HSE run on LaTaN2O (No. 69), +0.75% biaxial strain in the (001) plane finished: computed lowest direct band-gap energy E_dir = 1.604 eV, directional harmonic mean hole mass ⟨1/m_h*⟩⁻¹ = 2.045 m0, E(ε) − E(0) = 1.793 meV per atom, avg. in-plane stress (+ = tension) = 3.175 GPa [experimental value: unstrained LaTaN2O (alloy, Imma): band gap = 2.0 eV (optical measurement)]
GGA-PBEsol run on Y3IrAl3SnGe (No. 174), +0.75% uniaxial strain along [11-20] finished: volume per atom = 20.3 Å^3/atom
GGA-PBEsol run on Ca2CdPSb (No. 36), +0.5% uniaxial strain along [100] finished: volume per atom = 26.0 Å^3/atom
r²SCAN run on Pt7Pb intermetallic (No. 225) (remark: doubtful: the average over energy may be far from the value at the Fermi level itself, and can even change the other way) finished: density of states within about 0.2 eV of the Fermi energy = 1.112 states/eV per atom